Computed values

Al2 Se4 Zn1 (I-4) was studied in DD-RSH-CAM with spin-orbit coupling, where its theoretical band gap equals 3.9 eV. In the lab, it shows a band gap of 3.52 eV (13 K, optical energy gap).
Hf1 Mn1 S2 (P63/mmc) was studied in DFT-r2SCAN, where its K_0 equals 113 GPa.